We ran DD-RSH-CAM on AlAsS<sub>4</sub> (I-4, #82) and found that its calculated band gap E<sub>g</sub> is 3.49 eV.

We ran hybrid DFT (HSE06) on ordered Cd<sub>0.25</sub>Hg<sub>0.75</sub>Te (I-42m, #121) and found that its calculated band gap E<sub>g</sub> is 0.28 eV.

We ran r2SCAN+D3(BJ)+SOC on NbZrSb (I4/mmm, #139) (+2% biaxial strain parallel to (100)) and found that its calculated band gap E<sub>g</sub> is 0.00 eV.

When AlGa<sub>3</sub>N<sub>2</sub>Sb<sub>2</sub> (Cm, #8) is calculated with DFT (PBEsol), the calculated band gap E<sub>g</sub> is 0.00 eV.

We ran DFT (LDA) on Al3P2Sb (I-4m2) (on the lattice of Al3P2As) and found that its calculated band gap E<sub>g</sub> is 0.75 eV.

We ran PBEsol0 on ordered BeS<sub>0.5</sub>Se<sub>0.5</sub> (P-4m2, #115) and found that its calculated band gap E<sub>g</sub> is 4.00 eV.

When CuAuRb<sub>2</sub>Se<sub>2</sub> (C2/m, #12) (+2% strain along the [100] axis, no transverse cell relaxation) is calculated with DD-r2SCANH, the calculated band gap E<sub>g</sub> is 3.10 eV.

We ran DD-RSH-CAM on NbRb<sub>2</sub>SeBr<sub>5</sub> (I4mm, #107) and found that its calculated band gap E<sub>g</sub> is 3.26 eV.

We ran hybrid DFT (HSE06) on Pt<sub>2</sub>NbZn (P4/mmm, #123) (at the lattice parameters of MgNbPt<sub>2</sub>) and found that its calculated band gap E<sub>g</sub> is 0.00 eV.

When AgLaOS (Cmme, #67) is calculated with hybrid DFT (HSE06), the calculated band gap E<sub>g</sub> is 2.62 eV.

We ran MS1 on BeKBr<sub>3</sub> (Cmc2<sub>1</sub>, #36) and found that its calculated band gap E<sub>g</sub> is 5.12 eV.

When Ga<sub>3</sub>P<sub>2</sub>N (P3m1, #156) is calculated with HISS+SOC, the calculated band gap E<sub>g</sub> is 0.29 eV.

When SnRuLu (P4/nmm, #129) is calculated with HSE12s, the calculated band gap E<sub>g</sub> is 0.00 eV.

When Au<sub>2</sub>Pt<sub>4</sub>Cd<sub>3</sub>Mg<sub>3</sub> (I4/mmm, #139) is calculated with hybrid DFT (HSE06), the calculated band gap E<sub>g</sub> is 0.00 eV.

We ran r2SCAN+D3(BJ) on Ba<sub>2</sub>AsPS<sub>6</sub> (R3, #146) (at the lattice parameters of Ca<sub>2</sub>AsPS<sub>6</sub>) and found that its calculated band gap E<sub>g</sub> is 1.81 eV.

When AlInB2PAs3 (Cm) is calculated with TASK, the calculated band gap E<sub>g</sub> is 0.68 eV.

We ran hybrid DFT (HSE06) on Hf2N2Se (P63/mmc) and found that its calculated band gap E<sub>g</sub> is 1.47 eV.

We ran DFT (LDA) on AlGaScN<sub>3</sub> (I4mm, #107) (-1.6% [001] uniaxial strain) and found that its calculated band gap E<sub>g</sub> is 0.70 eV.

When ordered Mg<sub>0.75</sub>Cd<sub>0.25</sub>Te (P-43m, #215) is calculated with hybrid DFT (HSE06), the calculated band gap E<sub>g</sub> is 2.72 eV. Experiment gives Mg0.75Cd0.25Te (alloy, F-43m) a band gap of 2.8 eV (film).

When NbGaO<sub>4</sub> (I-4, #82) (+2% [110] uniaxial strain) is calculated with DD-RSH-CAM, the calculated band gap E<sub>g</sub> is 9.41 eV.

We ran GW (G0W0@r2SCAN) on La2Hf2O7 (C2/m) and found that its calculated band gap E<sub>g</sub> is 5.72 eV. When La2Hf2O7 (amorphous) is measured, the optical gap is 5.43 eV (film, indirect, annealed at 850 C, transmittance Tauc plot).

When Cu2Zn3O5 (R3m) (on the lattice of Cd2Zn3O5) is calculated with DFT (PBEsol), the calculated band gap E<sub>g</sub> is 0.00 eV.

When Au<sub>2</sub>Ti<sub>3</sub> (I4/mmm, #139) is calculated with hybrid DFT (HSE06), the calculated band gap E<sub>g</sub> is 0.00 eV.

We ran DSH on ZnBa<sub>2</sub>H<sub>6</sub> (P-3m1, #164) (ε<sub>biax</sub> = +2.4% in the (0001) plane, all other strains zero) and found that its calculated band gap E<sub>g</sub> is 3.16 eV.

When Hf<sub>2</sub>SrBaO<sub>6</sub> (R3, #146) (pressurized to 2.5 GPa) is calculated with DD-r2SCANH, the calculated band gap E<sub>g</sub> is 7.34 eV.

When Zn<sub>4</sub>MgSSe<sub>4</sub> (R3m, #160) (pressurized to 1.5 GPa) is calculated with hybrid DFT (HSE06), the calculated band gap E<sub>g</sub> is 2.68 eV.

We ran r2SCAN-L on Cs2NaRhF6 (Fm-3m) and found that its calculated band gap E<sub>g</sub> is 2.16 eV.

We ran MS-B86bl on MgK<sub>2</sub>GeS<sub>4</sub> (I-42m, #121) and found that its calculated band gap E<sub>g</sub> is 3.45 eV.

We ran hybrid DFT (HSE06) on Cd<sub>2</sub>YSbO<sub>6</sub> (R3, #146) (+1.5% [0001]/[11-20] shear strain) and found that its calculated band gap E<sub>g</sub> is 3.53 eV.

We ran hybrid DFT (HSE06) on W2CuAl (Pmmm) and found that its calculated band gap E<sub>g</sub> is 0.00 eV.

When InPO4 (I41/amd) (on the lattice of LuPO4) is calculated with hybrid DFT (HSE06), the calculated band gap E<sub>g</sub> is 4.70 eV. Experimentally, unstrained InPO4 (orthorhombic, Cmcm) has a band gap of 4.5 eV.

We ran GW (G0W0@PBEsol) on Au<sub>2</sub>S (Pn-3m, #224) (pressurized to 1 GPa) and found that its calculated band gap E<sub>g</sub> is 2.77 eV.